Calculated properties

When a (010) slab of orthorhombic LaCuO₃ in Pbcm (6.3 Å thick) is calculated with HSE06 hybrid DFT, the E_surf is 0.98 J m⁻².

We ran HSE06 hybrid DFT on BaMgGe in P4/nmm and found that its density of states within about 0.4 eV of the Fermi energy is 0.082 states/eV per atom.

We ran r2SCAN meta-GGA on a neutral Co vacancy in Fe6CoSi in P4/mmm (32-atom cell) and found that its avg. 1NN radial relaxation around the defect (+ outward, − inward) is -0.070 Å and its maximum displacement of a host atom from its unrelaxed position is 0.070 Å.

When Sc2Pd2Pt2Zn3 in Cm is calculated with SCAN+rVV10, the 589 nm reflectivity is 57.27 %, the refractive index at 589 nm is 2.386, the extinction coefficient at 589 nm is 3.297, the refractive index at 193 nm is 1.510 and the extinction coefficient at 193 nm is 2.080.

We ran DFT (PBEsol) on the (10-10) surface of MoCr2 in P63/mmc (4.1 Å film) and found that its WF is 4.52 eV.

We ran HSE06 hybrid DFT on monoclinic ordered In₀.₆Ga₀.₄P₀.₄As₀.₆ in Cm and found that its computed E_gap is 0.62 eV.

We ran DFT (PBEsol) on the (110) surface of Cr3Rh7 in C2/m (14.4 Å film) (remark: not the ground state) and found that its WF is 4.77 eV.

When the point defect Cu_Pt (next to 3 Al and 5 Ru) in monoclinic Ru₃Pt₄NiAl₄ in Cm (1 of 12 replaced) is calculated with TM, the density of states within about 0.4 eV of the Fermi energy is 0.723 states/eV per atom.

We ran r2SCAN meta-GGA on the (100) surface of SrAg3Ga in I4mm (9.4 Å film) and found that its mean NN distance is 2.701 Å, its geometric slab thickness excluding atomic radii is 8.000 Å and its separation of the closest pair of atoms is 2.542 Å.

When the point defect S_Cl (site 2 of 2) in rhombohedral RbCl in R3m (7.14% S doping) is calculated with HSE06 hybrid DFT, the computed widest gap in the density of states around E_F is 2.711 eV, the computed HOMO-LUMO energy gap ΔE_HL is 2.110 eV and the total spin moment m_s of the cell is 1 Bohr magnetons. Experimentally, undoped RbCl (Fm-3m) has a band gap of 8.3 eV.

When a (010) slab of double perovskite La₂NiPtO₆ (8.5 Å thick) is calculated with r2SCAN meta-GGA, the mean NN distance is 2.031 Å, the geometric slab thickness excluding atomic radii is 7.781 Å and the separation of the closest pair of atoms is 1.831 Å.

When rhombohedral ScCuOS in R3̄m is calculated with BEEF-vdW, the hole eff. mass (directional harmonic avg.) is 0.932 m0.

When a (110) slab of orthorhombic PtAuAg₂ in Pmm2 (4.6 Å thick) is calculated with HSE06 hybrid DFT (remark: doubtful: it includes the strain energy of another functional's geometry), the E_surf is 1.00 J m⁻².

We ran GLLB-SC on HfZrS2Se2 in Pm and found that its computed E_g (direct) is 1.628 eV.

When the (010) surface of InGa3N3As in Cm (7.0 Å film) is calculated with optB88-vdW, the E_vac − E_VBM is 5.33 eV.

We ran r2SCAN+SOC on tetragonal NdSbTe in P4/nmm (remark: doubtful: the run may have ended in a false, metastable or unconverged electronic or spin state) and found that its density of states within about 0.2 eV of the Fermi energy is 1.466 states/eV per atom, its maximum spin magnetic moment on a single atom is 2.890 Bohr magnetons and its maximum magnitude of the site-projected orbital moment is 1.386 Bohr magnetons. In the lab, it shows an ordered moment of 1.7 μB (for Nd, 1.8 K, neutron powder diffraction).